Simulation summary

Within BLYP+D3(BJ), orthorhombic In3AlP3Sb in Aem2, no. 39 is found to have a V/N of 26.7 Å^3/atom. In the lab, Ta2O5 (Pmmm) shows a volume of 12.73 Å³/atom (diffraction). orthorhombic tantala in Cmmm, no. 65 was studied in optB88-vdW, where its V/N equals 13.8 Å^3/atom. When Ni3Ga4 (Ia-3d) is measured, the volume is 13.27 Å³/atom (diffraction). monoclinic Ni3Ga4 in C2/m, no. 12 was studied in PBEsol, where its V/N equals 14.1 Å^3/atom. Within MACE-MPA-0 (machine-learned potential), zinc gallate spinel is found to have a V/N of 10.8 Å^3/atom. rhombohedral GeSnSTe in R3m, no. 160 was studied in PET-MAD-S 1.6 (machine-learned potential), where its V/N equals 27.4 Å^3/atom. Measurements on TaS2 (Fmm2) find a volume of 35.06 Å³/atom (diffraction). Within LDA, 3R-tantalum(IV) sulfide in R3m, no. 160 is found to have a V/N of 18.1 Å^3/atom. Within MACE-MPA-0 (machine-learned potential), monoclinic ordered In0.75Ga0.25P in Cm, no. 8 is found to have a V/N of 25.3 Å^3/atom. Experimentally, AlF3 (R-3c) has a volume of 10.90 Å³/atom (diffraction). rhombohedral aluminium fluoride was studied in revPBE+D3(BJ), where its V/N equals 11.0 Å^3/atom. Experiment gives AlAs (F-43m) a volume of 22.67 Å³/atom (diffraction). zinc-blende AlAs in F-43m was studied in PW91, where its V/N equals 23.5 Å^3/atom. Ba2CaNBi in P4/mmm was studied in PBE+D4, where its V/N equals 31.4 Å^3/atom. Experiment gives Mo (Im-3m) a volume of 15.57 Å³/atom (diffraction). body-centered cubic molybdenum was studied in SCAN, where its V/N equals 15.5 Å^3/atom. When H2MgO2 (P-3m1) is measured, the volume is 8.15 Å³/atom (diffraction). Within r2SCAN+rVV10, brucite H2MgO2 in P-3m1, no. 164 is found to have a V/N of 7.8 Å^3/atom.